1. H-LaBO3 (P21/m): CHGNet 0.3.0 (machine-learned potential) cell volume per atom 13 Å3/atom [expt.: volume 12.86 Å³/atom (diffraction)]
2. AlH3 (R-3c), (11-20) slab, t_film = 6.7 Å: PBE0@PBE ionization potential (IP) 7.6 eV
3. GeC3 (P-4m2): PET-OMat-S (machine-learned potential) Voigt–Reuss–Hill shear modulus 207.1 GPa, Young's modulus (Voigt–Reuss–Hill average) 485.9 GPa, Hill-averaged Poisson ratio 0.173, polycrystalline longitudinal sound velocity 10.06 km s⁻¹, vt (polycrystal) 6.329 km s⁻¹, θD from elastic constants 1008 K
4. Ti4Fe8SnC3 (Pm-3m): PET-OMat-S (machine-learned potential) cell volume per atom 11 Å3/atom
5. In3Al2GaSe6, two-dimensional crystal: PET-MAD-S 1.6 (machine-learned potential) alloy formation energy referenced to the corresponding InGaSe2 and InAlSe2 sheets -9.576 meV/atom
6. InAl2N3 (Cmc21), neutral N vacancy (next to 3 Al and 1 In), 24-atom cell, from the pure elements: PET-OMat-S+D3(BJ) (machine-learned potential) formation energy 3.9 eV
7. ordered Cd0.2Hg0.4Zn0.4Te (Cm), (010) slab, t_film = 6.6 Å: DFT (LDA) ionization potential (IP) 5.2 eV
8. β-Cu2HgI4, (101) slab, t_film = 16.7 Å: hybrid DFT (HSE06) calculated smallest direct gap 1.916 eV [expt.: Cu2HgI4 (I-42m): band gap 1.96 eV (film, optical measurement)]
9. quartz (SiO2) (P3121), (0001) slab, t_film = 9.1 Å: DFT-PBEsol E_surf 2.4 J/m² [expt.: SiO2 (quartz, P3121): mean surface energy 0.78 J/m² (powder)]
10. InGaAlSb3 (P3m1), (11-20) slab, t_film = 8.9 Å: revTPSS (remark: doubtful: it includes the strain energy of another functional's geometry) E_surf 0.4 J/m²
11. ordered In0.6Al0.4As0.8Sb0.2 (Cm), neutral arsenic vacancy (VAs) (site 2 of 4), supercell of 30 atoms: DFT-PBEsol calculated energy separation between the highest filled and lowest empty states 0.000 eV
12. SnGeSe2 (P21/m), sheet, 1 layer: HSE06@PBE electron affinity 3.8 eV
13. rock-salt KH, (110) slab, t_film = 4.0 Å: DFT-PBEsol calculated smallest direct gap 2.843 eV
14. KYS2 (R-3m), (11-20) surface, 8.1 Å film: DFT (r2SCAN) mean nearest-neighbor separation 2.762 angstrom, distance between the top and bottom atomic planes of the slab 6.418 angstrom, shortest interatomic contact 2.588 angstrom
15. TaVN2 (P3): DFT-PBEsol DOS within ~0.4 eV of EF 0.317 states/eV per atom
16. ordered Ba0.75Sr0.25Te (Pm-3m): DFT-PBEsol highest Γ-point phonon frequency of the simulation cell 111.6 cm-1, alloy formation enthalpy from the Fm-3m parent compounds BaTe and SrTe 16.05 meV/atom
17. EuIn2As2 (P63/mmc), neutral In interstitial, 30-atom cell, from the pure elements: DFT (r2SCAN) (remark: doubtful: it includes the strain energy of another functional's geometry) formation energy 2.2 eV
18. Mn3Fe3Ge2 (Amm2), neutral iron-on-germanium antisite (FeGe) (site 2 of 2), 32-atom simulation cell, with respect to the elemental phases: PET-OMat-S (machine-learned potential) formation energy 1.0 eV
19. ordered GeS0.5Se0.5 (P21/m), two-dimensional crystal, 1L nanosheet: HSE06@PBE calculated smallest direct gap 1.947 eV [expt.: bulk GeS0.5Se0.5 (alloy, Pnma): smallest direct gap 1.38 eV (polarised absorption and photoreflectance)]
20. InGaSe3 (R32), silicon substitutional on gallium (SiGa), 1/6 substitution: DFT (r2SCAN) energy of substitution 1.3 eV
21. LaThIr6B4 (P6/mmm): rSCAN DOS within ~0.4 eV of EF 0.337 states/eV per atom
22. CuInSTe (R3m), (11-20) surface, 8.4 Å film: DFT-PBEsol ionization potential (IP) 4.9 eV
23. W3Au5 (Im-3m): EAM (force field) (remark: doubtful: the cell and its end members may not have kept one structure) ΔE_mix vs. Im-3m W and Im-3m Au 514.4 meV/atom
24. delta′-NbN (P63/mmc): DFT-PBEsol DOS within ~0.2 eV of EF 0.201 states/eV per atom, mean Fermi velocity ⟨vF⟩ 4.761 10⁵ m/s